{"formula": "orthorhombic SrMnOF₄", "sg": "Fdd2", "xc": "PBE+U", "E_form [eV/atom]": -3.00}
{"formula": "trigonal ZrPt₂Se₆", "sg": "P3̄m1", "case": "+2.4% biaxial strain in the (0001) plane", "xc": "rev-vdW-DF2", "average DOS within approximately ±0.2 eV of the Fermi level [states/eV per atom]": 0.186, "strain energy [meV/atom]": 12.03, "mean in-plane stress σ∥ (positive = tensile) [GPa]": 3.589}
{"formula": "Fe", "sg": "Fm-3m", "xc": "r²SCAN", "remark": "doubtful", "average volume per atom [A^3/atom]": 10.1, "measured": "Fe (Im-3m): volume 11.64 Å³/atom (10 K, diffraction)"}
{"formula": "hexagonal Na₂LiBiO₄", "sg": "P6̄m2", "xc": "revPBE", "remark": "without LO-TO splitting", "top zone-centre optical mode [1/cm]": 495}